Calculated properties

At the vdW-DF2 level, Mg<sub>2</sub>Al<sub>2</sub>Te<sub>4</sub>Se (P-3m1) (ε_[1-100] = +1%, uniaxial) shows a total energy per atom referenced to zero strain of 0.451 meV atom⁻¹ and a uniaxial stress (+ tensile, − compressive) of 0.486 GPa. At the r²SCAN level, Pt<sub>2</sub>Ge<sub>3</sub>S<sub>2</sub>Se<sub>3</sub> (R3m) (0.5 GPa) shows a lowest q = 0 optical phonon frequency ν<sub>opt</sub> (minus sign if imaginary) of -64.68 1/cm. At the HSE06 level, Mg2ZnO3 (Immm) shows an atomic volume of 10.6 Å^3/atom. When unstrained TaSe2 (P63/mmc) is measured, the band gap is 0 eV (a metal, no gap). At the HSE06+D3(BJ) level, tantalum diselenide (R-3m) (ε_[11-20] = -1.5%, uniaxial) shows a computed band gap of 0.00 eV.